Computed values

BiPd in P63/mmc, +2.4% uniaxial strain along [1-100] by PBEsol → volume 22.2 Å³ per atom [experimental value: unstrained BiPd (P63/mmc): volume = 22.04 Å³/atom (diffraction)]
InScN2 in Cm by PBEsol → elastic Debye temperature 396.1 K
trigonal Al1 Ga5 P5 Sb1 in No. 156 by r2SCAN (remark: without LO-TO splitting) → highest zone-center phonon frequency 447 cm⁻¹
tetragonal C2 Hf1 Ta1 in No. 123 by PBE → bulk modulus 279 GPa
monoclinic Ni3 Sn4 in No. 12, under uniaxial strain of -1% in the [010] direction by LDA → density of states within about 0.2 eV of the Fermi level 0.443 states/eV per atom
Ni3Au3Sn2 in Pm by r2SCAN → density of states within about 0.2 eV of the Fermi level 0.480 states/eV per atom
cubic ordered In0.5Ga0.5N in No. 216 by HSE06@PBE → calculated band gap 1.08 eV [experimental value: In0.5Ga0.5N (alloy, wurtzite, P63mc): band gap = 1.75 eV (film, 295 K, optical absorption)]
monoclinic Co1 Li2 O4 Rh1 in No. 12, (100) biaxial strain, ε = -1% by PBE → longest distance from Li to its first shell of neighbours 2.257 Å, strain normal to the (100) plane 0.712 %
orthorhombic Ba1 O6 Pb1 Ti2 in No. 25, (100) biaxial strain, ε = -1.5% by HSE06 → calculated band gap 3.62 eV
tetragonal Cu4 K1 S3 in No. 123 by r2SCAN → density 4.682 g/cm³, mean distance to the nearest neighbour 2.441 Å, lattice constant a 3.852 Å, lattice constant c 9.307 Å, mean distance from the K site to its 20 nearest neighbours 3.583 Å [experimental value: density = 4.565 g/cm³ (tetragonal, X-ray density), a = 3.899, c = 9.262 Å (Cu4 K1 S3 type)]
monoclinic Cu2 S3 Sn1 in No. 9, under uniaxial strain of -2.4% in the [010] direction by PBEsol → volume 19.4 Å³ per atom [experimental value: unstrained Cu2 S3 Sn1 (Cc): volume = 20.06 Å³/atom (293 K, diffraction)]
4H-CdI2 in P63mc by SevenNet-l3i5+D3(BJ) (machine-learned potential) → formation energy -0.86 eV per atom [experimental value: CdI2 (phase not stated): formation enthalpy = -203 kJ/mol (298 K)]
half-Heusler ZrCoBi by GW (G₀W₀@PBEsol) → calculated band gap 1.19 eV
cubic Hf1 Nb1 in No. 221 by PBEsol → volume 19.2 Å³ per atom
trigonal Ba3 Co1 O8 Si2 in No. 164 by PBE+U → lattice constant a 5.665 Å, lattice constant c 7.336 Å
trigonal ordered AlSe0.75S0.25 in No. 156 by TPSS → hole mass (harmonic mean over directions) 0.489 m_e
orthorhombic ordered InP0.75As0.25 in No. 38 by GW (G₀W₀@PBEsol) → calculated smallest direct gap 0.807 eV
rhombohedral O6 Ti1 V3 in No. 160 by PBE → density of states within about 0.2 eV of the Fermi level 0.395 states/eV per atom, spin polarisation near the Fermi level -31.48 %, largest spin moment on one atom 0.312 μB
trigonal ordered Ga0.75Al0.25As in No. 156 by GFN1-xTB (tight binding) → lowest optical phonon at the zone centre (negative if imaginary) 39.46 cm⁻¹
orthorhombic ordered TaAs0.5P0.5 in No. 44, (100)-plane biaxial strain: +1.6%, cell clamped out of plane by PBEsol (remark: doubtful: the k-mesh, or the interpolation on it, may be too coarse) → density of states within about 0.2 eV of the Fermi level 0.142 states/eV per atom
trigonal Nb1 Re1 S4 in No. 164 by PBE+D3(BJ) → calculated band gap 0.00 eV [experimental value: Nb1 Re1 S4 (alloy, P-6m2): optical gap = 1.03 eV (1 layer, FTIR absorption onset)]
tetragonal Mo1 O9 Te2 in No. 123, in the W2MoO9 lattice by PBEsol → density of states within about 0.4 eV of the Fermi level 0.176 states/eV per atom
orthorhombic B5 P4 Sb1 in No. 44 by GFN1-xTB (tight binding) → lowest optical phonon at the zone centre (negative if imaginary) 120.2 cm⁻¹
CdSnSe2 in P-6m2 by PBEsol → formation energy -0.37 eV per atom